Simulation summary

With r2SCANh, we obtain for FeRb2O3 (C2/c) a r2SCANh band gap of 1.87 eV and an Eg,dir − Eg (r2SCANh) of 0.02 eV.

Calculations on PdFeCl6 (C2) with r2SCANh yield a r2SCANh band gap of 1.53 eV and an Eg,dir − Eg (r2SCANh) of 0.06 eV.

Calculations on LiNiFe4O8 (C2/m) with r2SCANh yield a r2SCANh band gap of 1.19 eV and an Eg,dir − Eg (r2SCANh) of 0.05 eV.

Calculations on MnK2O4 (Fd-3m) with r2SCANh yield a r2SCANh band gap of 1.35 eV and an Eg,dir − Eg (r2SCANh) of 0.00 eV.

With r2SCANh, we obtain for double perovskite MoFeCa2O6 a r2SCANh band gap of 0.17 eV and an Eg,dir − Eg (r2SCANh) of 0.50 eV.

Calculations on Ti2LiCl6 (C2) with r2SCANh yield a r2SCANh band gap of 1.19 eV.

Calculations on VBr3 (P-1) with r2SCANh yield a r2SCANh band gap of 1.78 eV and an Eg,dir − Eg (r2SCANh) of 0.00 eV.

With r2SCANh, we obtain for RuCrBr6 (R3) a r2SCANh band gap of 1.48 eV and an Eg,dir − Eg (r2SCANh) of 0.00 eV.

Calculations on Fe2Mn2O5F3 (Amm2) with r2SCANh yield a r2SCANh band gap of 1.53 eV and an Eg,dir − Eg (r2SCANh) of 0.07 eV.

Calculations on LaCrO4 (P6222) with r2SCANh yield a r2SCANh band gap of 1.26 eV and an Eg,dir − Eg (r2SCANh) of 0.29 eV.

Calculations on CrNbO4 (Cmmm) with r2SCANh yield a r2SCANh band gap of 1.78 eV and an Eg,dir − Eg (r2SCANh) of 0.03 eV. Experimentally, CrNbO4 (alloy, P42/mnm) has a band gap of 2.39 eV (UV-vis diffuse reflectance).

With r2SCANh, we obtain for TiFeCu2S4 (P-42m) a r2SCANh band gap of 1.45 eV and an Eg,dir − Eg (r2SCANh) of 0.05 eV.